DFT results

ScInAlN3 (Cm) was studied in MACE-MPA-0 (machine-learned potential), where its atomic volume equals 13.6 Å3/atom.

Within SevenNet-l3i5 (machine-learned potential), the Ag-Au-Pb compound AgAuPb$_{8}$ (C222) is found to have an atomic volume of 29.7 Å3/atom.

the Pd-Ni-Al compound PdNiAl$_{3}$ (P3m1) was studied in EAM (force field), where its atomic volume equals 16.5 Å3/atom.

iron palladium (FePd) (P$\bar{6}$m2) was studied in MACE-MPA-0 (machine-learned potential), where its atomic volume equals 14.1 Å3/atom.

Co3Ir (Pm-3m) was studied in GGA-PBE (remark: doubtful), where its atomic volume equals 12.0 Å3/atom.

yttrium rhodium silicide (YRh$_{2}$Si$_{2}$) (I4/mmm) was studied in GGA-PBEsol, where its atomic volume equals 16.0 Å3/atom.

NaCl-type lutetium bismuthide was studied in vdW-DF-cx, where its atomic volume equals 29.1 Å3/atom.

Within MACE-MPA-0 (machine-learned potential), L12 titanium trialuminide (Pm$\bar{3}$m) is found to have an atomic volume of 15.5 Å3/atom.

nickel thallium selenide (Ni$_{2}$TlSe$_{2}$) (I4/mmm) was studied in MACE-MPA-0 (machine-learned potential), where its atomic volume equals 20.2 Å3/atom. When it is measured, the volume is 20.04 Å³/atom (diffraction).

FeCoB2 (Pmc21) was studied in GGA-PBEsol, where its atomic volume equals 7.7 Å3/atom.

scandium indium aluminum nitride (ScIn$_{4}$AlN$_{6}$) (Pm) was studied in GGA-PBEsol, where its atomic volume equals 11.7 Å3/atom.

Within GGA-PBE, AuCuSn2 (Pnnm) is found to have an atomic volume of 21.6 Å3/atom.

tin titanium oxide (SnTiO$_{4}$) (Pmn2$_{1}$) was studied in GGA-PBE, where its atomic volume equals 11.6 Å3/atom.

lead tin selenide (PbSn$_{4}$Se$_{5}$) (I4/mmm) was studied in PET-OMat-S (machine-learned potential), where its atomic volume equals 28.3 Å3/atom.

Within GGA-PBEsol, tin monosulfide (SnS) (Pnma) is found to have an atomic volume of 23.5 Å3/atom. In the lab, it shows a volume of 24.31 Å³/atom (diffraction).

tin bismuth sulfide (SnBi$_{2}$S$_{3}$) (Immm) was studied in GGA-PBE, where its atomic volume equals 25.3 Å3/atom.

ordered AlP$_{0.5}$As$_{0.5}$ (R3m) was studied in LDA, where its atomic volume equals 21.1 Å3/atom.

Zr$_{2}$GeSi$_{3}$N$_{8}$ (Pm) was studied in PET-MAD-S 1.6 (machine-learned potential), where its atomic volume equals 12.7 Å3/atom.

Within r²SCAN, strontium palladium germanide (SrPd$_{2}$Ge$_{2}$) (I4/mmm) is found to have an atomic volume of 19.9 Å3/atom.

Within GGA-PBE, B$_{2}$SbP (P$\bar{4}$m2) is found to have an atomic volume of 14.8 Å3/atom.

Within PET-OMat-S (machine-learned potential), AlGa3P3As (Cm) is found to have an atomic volume of 21.5 Å3/atom.

Within r²SCAN, sodium lanthanum zirconium oxide (NaLaZr$_{2}$O$_{6}$) (Imm2) is found to have an atomic volume of 13.5 Å3/atom.

Within GGA-PBEsol, cobalt aluminide (CoAl) (C2/m) is found to have an atomic volume of 11.6 Å3/atom.

Within GGA-PBE, InGaPAs (R3m) is found to have an atomic volume of 25.1 Å3/atom.